Calculated properties

At the BEEF-vdW level, CaSr₂C₃S (#4) shows a theoretical direct band gap of 1.20 eV.
According to HSE06, NaSbF₆ (#149) has a theoretical band gap E_g of 7.7 eV.
At the the Bethe-Salpeter equation (on r2SCAN's bands) level, AgRhC₂O₆ (#148) shows a BSE-calculated electron–hole binding energy of the lowest-lying spin-singlet exciton of 1.364 eV, a splitting between the lowest singlet and the lowest bright exciton of 805 meV, an energy of the first non-dark singlet exciton relative to the lowest singlet of 805 meV, a total oscillator strength of the first bright excitonic transition of 1.50 per nm³, a polarization-maximized oscillator strength of the lowest bright excitonic transition of 2.2 per nm³ and an exciton singlet–triplet splitting of 481.8 meV.
According to r²SCAN, TaKB₄ (#191) has a ΔH_f of -0.3 eV per atom.
At the HSE06 level, SnPt₄Se₆ (#156) shows a total magnetic moment per atom of 0.0 μ_B/atom.
At the a learned potential, on a structure that the potential relaxed and DFT didn't level, ordered Nb₃Sb₂Te₁.₅Se₃.₅ (#160) shows a MLIP-relaxed volume (no DFT relaxation) of 21.16 Å³ per atom, an E_f (MLIP energy and geometry, not DFT-relaxed) of -0.647 eV per atom and a ΔE_MLIP vs. competing phases (MLIP-relaxed, not DFT-relaxed) of 87 meV per atom.
According to r²SCAN, Se2S (C2) has a DOS effective mass of electrons m_de of 0.42 m_0, a smallest principal value of the conduction-band effective mass tensor of 0.16 m_0, a maximum directional electron effective mass of 0.42 m_0, a vertical energy gap from the conduction band edge to the next band up of 1.62 eV, a hole density-of-states effective mass of 2.96 m_0 and a hole effective mass in the lightest direction of 0.25 m_0.
At the r²SCAN level, ScCuTl₂Br₆ (#225) shows a mass per unit volume of 5.65 g/cc, an energy above the lowest-energy combination of other phases of 50 meV per atom and a cohesive energy of the solid of 3.22 eV per atom.
At the PBEsol, for the best-conducting or the mean polarisation level, Li3Sn2 (I4/mmm) (wavelength: 800, thickness: 10) shows a lowest plasmon excitation energy (polarization-averaged or polarized along the best-conducting direction) of 12.36 eV.
At the r2SCAN+D4 level, FeOCl-type TiNI shows a total magnetic moment per atom of 0.0 μ_B/atom.
According to r2SCAN+rVV10, CsCl-type PdYb (remark: the magnetic order is undecided) has a total magnetic moment per atom of 0.0 μ_B/atom.
At the r²SCAN level, SnInAu₂Li₄ (#122) shows a minimum plasma energy over polarizations of 6.02 eV, a solar absorptivity of a planar surface of 24 %, a Q_LSP (−ε′/ε″) at 633 nm of 3.43, a power reflection coefficient at 633 nm of 86 %, a daylight transmittance at a film thickness of 10 nm of 69 % and an absolute reflectance anisotropy between polarizations at 633 nm of 2 points.
According to PBEsol, Ac2Al2I (P63/mmc) has an electrical resistivity at 300 K of 32 μΩ·cm.
According to r2SCAN with spin-orbit coupling, Ag₃TeBr (#146) has a uniaxial spin fraction at the CB edge (r2SCAN) of 50 %, a conduction-band-edge spin splitting calculated with r²SCAN of 58 meV, a fraction of the valence-band-edge spin texture along a single axis (r2SCAN) of 100 %, a VBM spin splitting (r2SCAN) of 83 meV and a r2SCAN Rashba coefficient α_R at the CBM of 0.71 eV Å.
According to r²SCAN, Ir₂UB₂C (#139) has a mass per unit volume of 14.45 g/cc, an energy above the lowest-energy combination of other phases of -44 meV per atom, a cohesive energy of the solid of 7.18 eV per atom and a density of states at the Fermi level of 0.47 per eV per atom.
At the r²SCAN level, InPd₂Y₂ (#65) shows a ΔH_f of -0.9 eV per atom.
At the r2SCAN+D4 level, BiBrCl2 (C2/m) shows a total magnetic moment per atom of 0.0 μ_B/atom.
According to r²SCAN, La2MgZrO6 (R-3) has a V/N of 13 Å³ per atom.
According to r²SCAN, PdLi₂ (#164) (no spin) has a V/N of 14 Å³ per atom. Experiment gives PdLi2 (P6/mmm) a volume of 14.02 Å³/atom (diffraction).
At the HSE06 level, Tl₃RbBr₄ (#229) shows a theoretical band gap E_g of 2.6 eV.
At the r²SCAN level, Nb₂Ca₂O₇ (#9) shows a V/N of 13 Å³ per atom. Measurements on Nb2Ca2O7 (Pna21) find a volume of 12.73 Å³/atom (293 K, diffraction).
At the r2SCAN+rVV10 level, SnSr₃S₄ (#221) shows a ΔH_f of -2.0 eV per atom.
According to r²SCAN, MoNb₄Sb₄ (#87) has a mass per unit volume of 8.29 g/cc, an energy above the lowest-energy combination of other phases of 11 meV per atom, a cohesive energy of the solid of 4.92 eV per atom and a density of states at the Fermi level of 0.43 per eV per atom.
At the r²SCAN level, PdH (Fm-3m) shows a ΔH_f of -0.1 eV per atom.